Calculated properties

1. TaNbSi4 in P6_222, hexagonal: r2SCAN+rVV10 modulus of elasticity in shear 157 GPa, tensile modulus 371 GPa
2. K3BiTe3 in P213: r2SCAN+rVV10 computed smallest direct gap 1.78 eV
3. Al20AsN19 in Pm, monoclinic: r2SCAN modulus of elasticity in shear 121 GPa, tensile modulus 301 GPa
4. TcGa31Sn7Sb16AsTe8 in Cm, monoclinic: r2SCAN+rVV10 max. atomic moment 0.46 μB, net magnetization 0.00 T, energy gain of the FM state over the most stable alternative spin configuration -6 meV per magnetic atom
5. Na3GaSiO5 in Pna2_1, orthorhombic: r2SCAN ρ 3.17 g/cm³, E_hull (compound itself excluded from the hull) 3 meV/atom, cohesive energy per atom 4.85 eV per atom
6. Li13MgScZr6N14 in P3, trigonal: r2SCAN modulus of elasticity in shear 118 GPa, tensile modulus 277 GPa
7. SrLaRu2O6 in Pmn2_1, orthorhombic: r2SCAN ρ 7.08 g/cm³, E_hull (compound itself excluded from the hull) 16 meV/atom, cohesive energy per atom 5.76 eV per atom, total density of states (TDOS) at EF 0.34 per eV per atom
8. Pd2VO6 in P42/mnm: r2SCAN computed smallest direct gap 0.28 eV
9. β-MgSO4: PBE0 computed band-gap energy 8.6 eV
10. TiSeS (1 1 0) in Imma, orthorhombic, slab: large: r2SCAN energy of adsorption of COOH (r²SCAN meta-GGA) -1.06 eV, energy of adsorption of HCOO (r²SCAN meta-GGA) -1.43 eV, adsorption energy of COOH relative to that of HCOO at the r²SCAN level 0.37 eV
11. BaTa2O6 in P4/m, tetragonal: r2SCAN total magnetic moment per atom 0.0 μB/atom
12. Zn2Sb3I in C2/c, monoclinic: r2SCAN+rVV10 shallow-donor binding energy in the hydrogenic effective-mass approximation 15.1 meV, donor Bohr radius 31.3 angstrom, total (electronic + ionic) dielectric constant ε0 for screening of a point charge 15.2
13. Ba2La2Sb3 in I-4, tetragonal: r2SCAN K0 39 GPa
14. K2Pt3Ge4 in I4/mmm, tetragonal: r2SCAN+rVV10 total magnetic moment per atom 0.0 μB/atom
15. Na3Sr2Ca2In3O10 (1 0 -1) in C2/m, monoclinic: r2SCAN surface energy σ 0.7 J/m2
16. BaAc2O4 in Cmcm, (130) surface: r2SCAN (remark: on (130), C next to Ac and Ba, H to O) r2SCAN dissociative adsorption energy of CH4 (adjacent fragments) 0.50 eV
17. MgBe4Se2S3 in C2, monoclinic: HSE06 computed band-gap energy 3.8 eV
18. Co4Ge3As in Pm, monoclinic: r2SCAN modulus of elasticity in shear 97 GPa, tensile modulus 242 GPa
19. Ta in P6/mmm: r2SCAN enthalpy of formation 0.1 eV per atom
20. AlSbI4Br2 in P-1, triclinic: r2SCAN+rVV10 computed band-gap energy 2.4 eV
21. columbite-type NiV2O6 (0 1 0): r2SCAN+U+rVV10 semilocal IP 8.15 eV, semilocal electron affinity χ = E_vac − EC 6.05 eV
22. 3R-MoSeS in R3m, rhombohedral, neutral vacancy on the molybdenum sublattice, Mo-rich: r2SCAN+rVV10 formation energy E_f 6.6 eV
23. La9In3C2 in P-3m1, trigonal: r2SCAN+rVV10 ρ 6.51 g/cm³, E_hull (compound itself excluded from the hull) -21 meV/atom, cohesive energy per atom 4.87 eV per atom, total density of states (TDOS) at EF 0.53 per eV per atom
24. HgCdAs4O12 in C2/m: G₀W₀@r2SCAN computed G₀W₀ quasiparticle band gap 3.62 eV
25. InW3O6 in P-1, triclinic: r2SCAN total magnetic moment per atom 0.0 μB/atom
26. Mn2Ga2S5 in P-3m1, trigonal: r2SCAN+rVV10 layer exfoliation energy 16.7 meV/Å²
27. CaCu5-type YCo5 (11-20): r2SCAN surface energy σ 2.0 J/m2
28. RbPb2I5 in I4/mcm, (001) surface, against: water: band alignment in G0W0 (on r2SCAN's bands) (remark: about 1.4 eV less on a face of like energy) E_CBM − E(H⁺/H₂) at pH 7 (G0W0, vacuum energy scale) 1.09 eV
29. TlCu4S3 in P4/mmm, (103) surface: r2SCAN (remark: perhaps lowered by a distortion) surface energy σ 0.2 J/m2
30. W3Ge (0 0 1) in P4/nmm, tetragonal: r2SCAN (remark: on (001), next to Ge) activation barrier Ea for dissociative adsorption of H2O(g) calculated with the r2SCAN functional 0.65 eV, r2SCAN H2O* dissociation barrier 0.80 eV, TS energy for H2O bond scission calculated with the r2SCAN meta-GGA 0.65 eV, r2SCAN dissociative adsorption energy of H2O (adjacent fragments) -0.30 eV
31. Bi2MgO4 in C2/m: r2SCAN V/N 15 Å3/atom
32. SnWO4 in P2_1/c, monoclinic: r2SCAN V/N 15 Å3/atom; vs measured: SnWO4 (Pnna): volume = 13.65 Å³/atom (diffraction)